Within DFT (PBE), GeSi3O8 (C2/m) (+0.75% biaxial strain in the (010) plane) is found to have a length of lattice vector a of 8.644 angstrom, a lattice constant b of 5.475 angstrom, a unit-cell edge length c of 4.333 angstrom, a calculated density of 4.614 g/cm3, an average nearest-neighbor distance of 1.786 angstrom and a minimum first-shell coordination distance d_min of Ge of 1.871 angstrom.
Within DFT (PBEsol), Mn2FeNi (P4/mmm, No. 123) ((100) in-plane biaxial strain of -2.25%) is found to have a unit-cell edge length c of 5.469 angstrom, a calculated density of 8.420 g/cm3, an average nearest-neighbor distance of 2.424 angstrom, a minimum first-shell coordination distance d_min of Ni of 2.452 angstrom, a maximum first-shell Ni–neighbour separation r_max of 2.452 angstrom and a relative change in the (100) interplanar spacing of 3.091 %.
WNbVSi6 (P2, No. 3) (-0.8% [001] uniaxial strain) was studied in DFT (PBE), where its electronic DOS in a window of about ±0.2 eV centered on the Fermi energy equals 0.384 states/eV per atom, its strain energy Es equals 1.032 meV per atom and its uniaxial stress (+ tensile, − compressive) equals -2.792 GPa.
CdHgSe2 (P3m1, No. 156) (-0.75% [1-100] uniaxial strain) was studied in PET-OMat-S (machine-learned potential) (remark: without LO-TO splitting), where its highest-frequency Γ mode without LO–TO splitting equals 169 cm⁻¹.
Zr3Ta3Ga4 (Amm2, No. 38) was studied in rev-vdW-DF2, where its electronic DOS in a window of about ±0.2 eV centered on the Fermi energy equals 0.712 states/eV per atom.
Within HSEsol, Zn2ZrTiO6 (C2/m, No. 12) ((001) in-plane biaxial strain of -2%) is found to have a theoretical min. direct gap of 4.008 eV.
TaNbCN (Cm) (at 3 GPa) was studied in DFT (PBE), where its mean atomic volume equals 11.1 A^3/atom.
Within LDA+SOC, CuSnO2 (P4mm) (-3% uniaxial strain along [100]) is found to have an electronic DOS in a window of about ±0.2 eV centered on the Fermi energy of 0.422 states/eV per atom and a mean Fermi velocity ⟨vF⟩ of 3.414 10⁵ m/s.
Within hybrid DFT (HSE06), B4AlNAs4 (R3m) is found to have a theoretical band gap of 1.49 eV.
Within PET-OMat-S (machine-learned potential), TiV2NbO8 (C2/m, No. 12) is found to have a mean atomic volume of 11.1 A^3/atom.
hexagonal tungsten trioxide (P6/mmm, No. 191) (+1% [11-20] uniaxial strain, lateral dimensions fixed) was studied in DFT (PBE), where its CBM effective mass equals 0.26 mₑ. In the lab, unstrained WO3 (P21/c) shows an electron mass of 0.9 m_e (298 K, approximate value).
Within DFT (PBE), MnFe3Ni4 (I4/mmm) is found to have a mean atomic volume of 11.5 A^3/atom.
Within PET-OMAD-S (machine-learned potential), Cd3HgTe4 (P3m1, No. 156) is found to have a mean atomic volume of 34.4 A^3/atom.
Within PET-OMAD-S (machine-learned potential), Nb3CN2 (Pmmn, No. 59) ((001) in-plane biaxial strain of -1%) is found to have a strain energy Es of 3.495 meV per atom and an average in-plane stress (tensile positive) of -5.230 GPa.
Within WC, Ta4Ru2C3N3 (P-62m, No. 189) (using the Ta4Nb2C3N3 cell parameters) is found to have a theoretical band gap of 0.00 eV.
scandium tantalate (Pnc2, No. 30) was studied in MACE-MPA-0 (machine-learned potential), where its incompressibility equals 161 GPa.
Within DFT (PBEsol), Si7Ge3Sn4 (Imm2, No. 44) is found to have a mean atomic volume of 24.3 A^3/atom.
Cu2NF (P-4m2) was studied in SevenNet-0 (machine-learned potential) (remark: without LO-TO splitting), where its highest-frequency Γ mode without LO–TO splitting equals 559 cm⁻¹.
Mn3SO6 (R3, No. 146) was studied in DFT (r2SCAN), where its magnetic moment equals 0.50 μB/atom.
Within DFT (PBE), Zn2SSe (P3m1) (-0.5% biaxial strain in the (0001) plane) is found to have a softest optical mode frequency at q = 0 (negative if unstable) of 60.66 cm⁻¹, a mean clamped-ion dielectric constant of 6.501 and an orientationally averaged refractive index in the long-wavelength limit of 2.550.
Ba2LaAg3O7 (Pmmm, No. 47) (using the Ba2LaCu3O7 cell parameters) was studied in DFT (PBE) (remark: doubtful), where its electronic DOS in a window of about ±0.4 eV centered on the Fermi energy equals 0.139 states/eV per atom.
Within DFT (PBE), anti-CdI2-type tantalum hemicarbide ((0001) in-plane biaxial strain of +2%) is found to have an electronic DOS in a window of about ±0.2 eV centered on the Fermi energy of 0.255 states/eV per atom, a mean Fermi velocity ⟨vF⟩ of 4.098 10⁵ m/s, a strain energy Es of 18.79 meV per atom and an average in-plane stress (tensile positive) of 10.41 GPa.
Within hybrid DFT (HSE06), lead metavanadate (Pnma, No. 62) (under +2.4% shear between [001] and [010]) is found to have a theoretical min. direct gap of 3.257 eV. Measurements on unstrained PbV2O6 (Pnma) find a band gap of 2.6 eV.
magnesium silicon nitride (P3m1, No. 156) was studied in PBE+D3(BJ) (remark: doubtful), where its hole effective mass (harmonic mean over directions) equals 1.006 mₑ.